## GeHfMg₂O₆ (space group R3)
SevenNet-l3i5 (machine-learned potential) results
C44: 68.70 GPa
Hill-averaged Poisson ratio: 0.276
longitudinal sound velocity vl (polycrystalline): 6.425 km/s
transverse elastic wave velocity in the polycrystal: 3.573 km/s
Debye temperature (elastic): 535.0 K

## Al₂AsN (space group P3m1)
PET-OMAD-S (machine-learned potential) results
C44: 33.92 GPa
Hill-averaged Poisson ratio: 0.357
empirical Vickers hardness estimate: 4.726 GPa
longitudinal sound velocity vl (polycrystalline): 6.149 km/s
transverse elastic wave velocity in the polycrystal: 2.901 km/s
Debye temperature (elastic): 386.1 K

## CCrNTi (space group P4/mmm)
PET-OMat-S (machine-learned potential) results
remark: not the ground state
C44: 111.5 GPa
Hill-averaged Poisson ratio: 0.241
longitudinal sound velocity vl (polycrystalline): 8.320 km/s
transverse elastic wave velocity in the polycrystal: 4.861 km/s
Debye temperature (elastic): 757.4 K

## gallium(III) antimonide (GaSb) (space group P6₃mc), using the InSb cell parameters
DFT-PBE results
remark: doubtful
C44: 17.77 GPa
Hill-averaged Poisson ratio: 0.031
longitudinal sound velocity vl (polycrystalline): 3.051 km/s
transverse elastic wave velocity in the polycrystal: 2.123 km/s
Debye temperature (elastic): 207.0 K
experimental value: unstrained GaSb (F-43m): Poisson's ratio 0.248 (isotropic average of measured elastic constants), longitudinal speed of sound 4.26 km/s (298 K), transverse speed of sound 2.52 km/s; unstrained GaSb (cubic, F-43m): Debye temperature 269 K (300 K)

## BaLaZn2Ge2 (space group P-6m2)
MACE-MPA-0 (machine-learned potential) results
C44: 26.92 GPa

## AlGaHg₂O₄ (space group P-3m1)
SevenNet-l3i5 (machine-learned potential) results
C44: 10.36 GPa

## O₄TaTi (space group I-4m2)
MACE-MPA-0 (machine-learned potential) results
C44: 34.07 GPa
Hill-averaged Poisson ratio: 0.422

## Al₂CdO₆Sn (space group P-3m1)
MACE-MPA-0+D3(BJ) (machine-learned potential) results
C44: 65.51 GPa

## elemental rhodium (Rh) (space group Fm-3m)
DFT-PBEsol results
C44: 213.6 GPa
Hill-averaged Poisson ratio: 0.253
longitudinal sound velocity vl (polycrystalline): 6.490 km/s
transverse elastic wave velocity in the polycrystal: 3.733 km/s
Debye temperature (elastic): 517.9 K
experimental value: C44 184 GPa (single crystal), Poisson's ratio 0.26 (fcc, 298 K, annealed), longitudinal speed of sound 6190 m/s, transverse speed of sound 3470 m/s, or 3.47 km/s, Debye temperature 480 K (low-temperature value)

## C₂CdHf₄Sn (space group P-6m2)
SevenNet-l3i5 (machine-learned potential) results
C44: 44.95 GPa

## Sn₃Te₈W (space group P-6m2), using the WMo₃Te₈ cell parameters
rVV10 results
remark: doubtful: differences from other cells or methods may come from unequal k-meshes, smearings or other settings
C44: 15.32 GPa

## AsIn₂P (space group R3m)
GFN1-xTB (tight binding) results
C44: 15.05 GPa
Hill-averaged Poisson ratio: 0.361
empirical Vickers hardness estimate: 2.759 GPa
longitudinal sound velocity vl (polycrystalline): 4.058 km/s
transverse elastic wave velocity in the polycrystal: 1.892 km/s
Debye temperature (elastic): 210.7 K